Computed values

crystal  space group  system  functional  result  lab value
MnCoNi  P4/nmm  -  r2SCAN meta-GGA  net magnetic moment μ 2.09 μB/atom  -
RhTe6I3  R-3c  -  HSE06 hybrid DFT  calculated bandgap 1.44 eV  -
LaMg3As3  R3m  -  r2SCAN with spin-orbit coupling  r2SCAN spin splitting at the valence band maximum 10 meV; α_R (VBM, r2SCAN) 0.17 eV Å; proportion of spin along one axis at the top of the valence band (r2SCAN meta-GGA) 50 %; r2SCAN overall share of valence-band-edge spins along a single axis 50 %; CBM spin splitting (r2SCAN) 0.000 meV  -
Zr5Fe2H12  Cmmm  -  r2SCAN meta-GGA  mean atomic volume 8.7 Å^3/atom  -
Na5CoO4F2  C2/c  -  r2SCAN meta-GGA  heat of formation -1.88 eV/atom  -
SrCuSi  P63/mmc  -  DFT (PBE)  theoretical density 4.33 g cm⁻³; decomposition energy ΔE_d (compound minus competing phases) -15 meV atom⁻¹; E_coh 3.58 eV/atom; DOS at the Fermi level 0.72 per eV per atom  -
NaYHf2O6  Imm2  -  r2SCAN meta-GGA  net magnetic moment μ 0.00 μB/atom  -
K2NiHPO5  P21  -  a learned potential, on a structure that the potential relaxed and DFT didn't  volume of the MLFF-optimized structure without DFT optimization 14.62 Å^3/atom; formation energy from a machine-learning potential on its own relaxed structure without DFT relaxation -2.032 eV/atom; ML-potential decomposition energy (negative if stable, structure relaxed by the potential and not by DFT) 59 meV atom⁻¹  -
Tl2HgSnSe4  I-42m  -  r2SCAN meta-GGA  net magnetic moment μ 0.00 μB/atom  -
VOs  Pm-3m  without spin polarization  r2SCAN meta-GGA  mean atomic volume 13.5 Å^3/atom  -
BaSm2PtO5  P4/mbm  -  r2SCAN meta-GGA  theoretical density 8.94 g cm⁻³; decomposition energy ΔE_d (compound minus competing phases) -32 meV atom⁻¹  -
thorium(IV) oxide  Pnma  -  HSE06 hybrid DFT  mean atomic volume 13.6 Å^3/atom  ThO2 (Fm-3m): volume 14.63 Å³/atom (diffraction)